Computed values

trigonal GaB₂NP₂ (space group P3m1)
functional: DFT-PBEsol
lowest optical phonon frequency at Γ (imaginary shown as negative): 141.6 cm⁻¹
in-plane (⊥ c) lattice thermal conductivity at 300 K: 147.8 W m⁻¹ K⁻¹

monoclinic Li₂HgSiS₃Te (space group Cm)
functional: MACE-MPA-0 (machine-learned potential)
formation energy: -0.7 eV atom⁻¹

rhombohedral Sr₂AuAl (space group R3m)
functional: OFR2
formation energy: -0.5 eV atom⁻¹

rhombohedral Ga₃AlPAs₃ (space group R3m), at 4 GPa
functional: DFT-PBEsol
lowest optical phonon frequency at Γ (imaginary shown as negative): 47.68 cm⁻¹

Rb2PdH4 (space group P42/mnm)
functional: DFT (r2SCAN)
density: 3.171 g/cm3
mean NN distance: 2.026 angstrom
lattice parameter a: 5.865 angstrom
lattice parameter c: 8.566 angstrom
mean nearest-neighbour (NN) distance of rubidium for a coordination number of 8: 2.993 angstrom
experiment: a = 5.827, c = 8.495 Å (diffraction)

tetragonal Pt₄GaSn (space group P4/mmm)
functional: HSE12s+SOC
computed band gap: 0.0 eV

orthorhombic NbTiMo₂ (space group Imm2)
functional: r2SCAN+SOC
electronic DOS in a window of about ±0.2 eV centered on the Fermi energy: 0.839 states/eV per atom
average Fermi velocity: 4.229 10⁵ m/s

hexagonal Y₃NiAl₃Ge₂ (space group P6̄2m)
functional: DFT-PBEsol
volume per atom: 19 Å3/atom
experiment: volume = 19.31 Å³/atom (diffraction)

orthorhombic Ca₂SnO₄ (space group Pbam), at 12 GPa
functional: DFT-PBEsol
computed band gap: 3.2 eV
experiment: Ca2SnO4 (Pbam) at ambient pressure: band gap = 5.05 eV

trigonal Rb₆Te₂SeS (space group P3)
functional: DFT-PBEsol
incompressibility: 15 GPa

rhombohedral MgZnAsI (space group R3̄m)
functional: rVV10
volume per atom: 25 Å3/atom

rhombohedral BiGaF₆ (space group R3̄)
functional: DFT-PBEsol
formation energy: -2.5 eV atom⁻¹